In the lab, VSe2 (P-3m1) shows a work function of 5 eV (film, 1 layer, 300 K, synchrotron photoemission). r2SCAN+rVV10 predicts that the (0001) surface of 1T-VSe2 has an electron work function of 5.40 eV.

r²SCAN predicts that the (1 1 1) surface of MoTaB (space group Cmcm, orthorhombic) has a surface energy γ of 3.15 J/m2.

HSE gives GaMg2CuS4 (space group I-42m, tetragonal) a calculated energy band gap of 2.96 eV.

r2SCAN+rVV10 gives the (1 3 1) surface of GaPr3O6 (space group Cmc21, orthorhombic) a surface energy γ of 1.40 J/m2.

r²SCAN gives Ir3Mn (space group I4/mmm, tetragonal) a vF (rms) of 4.13 10⁵ m/s, an ωp (E ∥ a) of 5.89 eV, a plasma frequency along the b axis of 5.89 eV and a c-axis plasma frequency of 3.61 eV.

r2SCAN+rVV10 predicts that the (0001) surface of ZrSnO3 (space group R-3) has a surface energy γ of 0.12 J/m2.

r²SCAN gives Ga3Sr6O (space group Cmc21, orthorhombic) an atomic volume of 34.9 Å3/atom.

r2SCAN+U with 0 eV on Fe predicts that the (0 1 1) surface of pseudobrookite TiFe2O5 (on: anion, u: Fe 0) has a H adsorption energy at an anion site of -0.58 eV.

r²SCAN gives AgBa6Na23 (space group Fm-3m, cubic) a formation energy from the elements of -0.04 eV atom⁻¹.

r²SCAN predicts that Au5Cu7 (space group C2/m, monoclinic) has a calculated energy band gap of 0.00 eV.

r²SCAN gives the (111) surface of GdCu4In (space group F-43m) a surface energy γ of 1.53 J/m2.

HSEsol predicts that Al8Mg16Ag7RbTe32 (space group I-42m, tetragonal) has a total magnetic moment per atom of 0.00 μB per atom.

r²SCAN gives Cu2Pt5Y3 (space group P4/mbm, tetragonal) a density of 12.70 g cm⁻³, a signed distance to the hull of all other phases (positive above) of 24 meV per atom, a cohesive energy Ec of 5.83 eV atom⁻¹ and a D(EF) of 0.38 per eV per atom.

r2SCAN+rVV10 gives Mo2S3 (space group P21/m, monoclinic) a shear modulus of 69 GPa and a modulus of elasticity of 172 GPa.

HSE06+D3 gives TmSb15Br48 (space group Cm, monoclinic) (remark: 4f levels left out) a calculated band-gap energy (incl. SOC) of 3.43 eV.

r²SCAN gives the (1 1 0) surface of Ir5RhV2 (space group P4/mmm, tetragonal) a surface energy γ of 3.19 J/m2.

a hydrogen-like model (on r2SCAN's band mass) predicts that a tin substitutional on antimony in Ag3SbS4 (space group Pmn21, orthorhombic) (remark: a hydrogen-like estimate) has a depth of the defect's deepest level from the nearer band edge of 0.09 eV and a depth of the impurity acceptor level above the top of the valence band of 0.09 eV.

derived from HSE06, and from the study of doping limits (r2SCAN+rVV10, against HSE06's band edges) predicts that K2Sn2O3 (space group I213) has a separation of the n-type and p-type Fermi-level pinning energies of 2.82 eV.

r²SCAN gives the (210) surface of SrGa2As2 (space group P2/m) (remark: on (210), C next to Ga, H to As) a final-state energy for CH4 dissociation onto adjacent sites (r2SCAN) of 0.79 eV.

r²SCAN predicts that Ga3CoEr2 (space group P63/mmc, hexagonal) has a shear modulus of 65 GPa and a modulus of elasticity of 156 GPa.

r2SCAN+rVV10 gives ZnTi5N6 (space group C2/m) (remark: 96% if the elements aren't told apart) a Wulff area ratio A_{hkl}/A_total for the dominant form of 64 %.

r²SCAN predicts that Pd6Sc5Y (space group P4/mmm, tetragonal) has a density of 7.15 g cm⁻³, a signed distance to the hull of all other phases (positive above) of 10 meV per atom, a cohesive energy Ec of 4.97 eV atom⁻¹ and a D(EF) of 0.58 per eV per atom.

a hybrid's calculation of manganese's light (HSE06 ΔSCF on r2SCAN+U's structure, scaled to measurement) predicts that CsCd2Cl5 (space group Cmcm) has an emission energy Eem of Mn²⁺ of 1.796 eV.

r2SCAN+U gives CrFe3Zn2O8 (space group R-3m, rhombohedral) a calculated direct gap Eg^dir of 1.98 eV.

the study of adsorption in HSE06+D4 (starting from r2SCAN+rVV10's structures) gives the (10-10) surface of CsNb6Te8 (space group P-3) an energy of adsorption of CO from the D4-corrected HSE06 hybrid functional of -2.59 eV.

r²SCAN predicts that the (201) surface of Hf3Ge2 (space group P4/mbm) has a surface energy γ of 1.93 J/m2.

the study of a defect (r2SCAN, along one configuration coordinate) gives a tin substitutional on oxygen in orthorhombic ZrPbO3 a full width at half maximum of the defect emission at 300 K of 0.53 eV and a defect Huang-Rhys factor S of 26.4.

r²SCAN predicts that the (1 1 2) surface of AlMn4V3 (space group Pmmm, orthorhombic) has an electron work function of 4.54 eV.

the study of a defect in HSE06 (on r2SCAN+rVV10's structures) gives an arsenic substitutional on germanium in GeI2Cl (space group C2/m, monoclinic) an acceptor transition level of the defect above the valence band maximum (HSE06) of 1.95 eV, a depth of the deepest CTL from the closest band edge (HSE06 hybrid functional) of 1.38 eV and a HSE06 dopant donor ionization energy EC − ED of 1.65 eV.

r²SCAN gives Bi2TlO6 (space group P-31m, trigonal) a density of 9.08 g cm⁻³, a signed distance to the hull of all other phases (positive above) of 119 meV per atom, a cohesive energy Ec of 3.47 eV atom⁻¹ and a D(EF) of 0.17 per eV per atom.

r²SCAN gives NaSbTe2 (space group R-3m, rhombohedral) a lowest antisite pair formation energy of 0.25 eV.

r²SCAN gives GaIr2Sm2 (space group Immm, orthorhombic) a formation energy from the elements of -0.88 eV atom⁻¹.